Computed values

At the MACE-MPA-0 (machine-learned potential) level, HfTiO4 in R-3m shows a volume of 10.1 Å³ per atom.
According to r2SCAN+rVV10, wurtzite AlAs in P63mc has a volume of 22.7 Å³ per atom. When AlAs (F-43m) is measured, the volume is 22.67 Å³/atom (diffraction).
At the DFT (PBE) level, tantalum pentoxide in Pmmn, No. 59 shows a volume of 14.1 Å³ per atom. As measured, Ta2O5 (Pmmm) has a volume of 12.73 Å³/atom (diffraction).
According to DFT (PBEsol), La2GaAl2As in Imm2, No. 44 (ε_biax = +2.4% in the (001) plane) has a volume of 23.8 Å³ per atom.